DFT results

BaWC<sub>2</sub> (P1, No. 1) by r2SCAN+rVV10 -> V/N 19.6 Å³/atom
(NO2)2Zr4(NO3)(PO4)2(OH)F10 (P1) by r2SCAN -> V/N 17.3 Å³/atom
LiAl<sub>5</sub>S<sub>8</sub> (F-43m, No. 216) by r2SCAN -> V/N 17.9 Å³/atom
BaAl<sub>2</sub>O<sub>4</sub> (barium aluminum oxide) (Pmmn, No. 59) by r2SCAN -> V/N 12.4 Å³/atom [experiment: BaAl2O4 (P6322): volume 14.88 Å³/atom (diffraction)]
RbNaCoMnSe<sub>3</sub> (P2<sub>1</sub>2<sub>1</sub>2<sub>1</sub>, No. 19) by HSE06 -> V/N 27.5 Å³/atom
Ga2RuO6 (Pna21) by r2SCAN -> V/N 11.3 Å³/atom
CuAl3O6 (P-3m1) by r2SCAN -> V/N 9.2 Å³/atom
BeAlON (P6<sub>3</sub>mc, No. 186) by r2SCAN -> V/N 7.7 Å³/atom
LaCoC<sub>2</sub> (Amm2, No. 38) by r2SCAN -> V/N 13.6 Å³/atom
Hf<sub>4</sub>Nb<sub>2</sub>Fe<sub>7</sub> (R-3m, No. 166) by r2SCAN -> V/N 15.3 Å³/atom
ordered Sc<sub>0.8</sub>In<sub>0.2</sub>N (R-3m, No. 166) by r2SCAN -> V/N 11.6 Å³/atom
Ti<sub>5</sub>W<sub>3</sub>In<sub>2</sub> (P4/m, No. 83) by r2SCAN -> V/N 17.1 Å³/atom
BiInO<sub>4</sub> (P2<sub>1</sub>/c, No. 14) by r2SCAN -> V/N 13.4 Å³/atom
Pa<sub>2</sub>CrSi<sub>2</sub> (Pbam, No. 55), no spin by r2SCAN -> V/N 18.5 Å³/atom
Th<sub>2</sub>Se<sub>3</sub> (dithorium triselenide) (Pnma, No. 62) by r2SCAN -> V/N 26.5 Å³/atom
Ti<sub>2</sub>VO<sub>5</sub> (Cc, No. 9) by HSE06 -> V/N 10.6 Å³/atom
BePN2 (Aea2) by r2SCAN -> V/N 9.1 Å³/atom
CeThO<sub>4</sub> (I4<sub>1</sub>/amd, No. 141) by r2SCAN -> V/N 14.0 Å³/atom
MgRu<sub>5</sub> (Pm, No. 6) by r2SCAN -> V/N 14.8 Å³/atom
Ca<sub>3</sub>B<sub>2</sub>N<sub>4</sub> (Pm-3m, No. 221), no spin by r2SCAN -> V/N 14.1 Å³/atom
Y3ScSi3 (Cc) by r2SCAN -> V/N 22.4 Å³/atom
Zr<sub>2</sub>TiMo<sub>5</sub>N<sub>3</sub> (P4/mmm, No. 123) by r2SCAN -> V/N 13.3 Å³/atom
Mg2CrAu (P4/mmm) by r2SCAN -> V/N 17.8 Å³/atom
Sc<sub>3</sub>Zr<sub>2</sub>Co<sub>4</sub>Pd<sub>6</sub>Al<sub>5</sub> (I-4m2, No. 119) by r2SCAN -> V/N 15.4 Å³/atom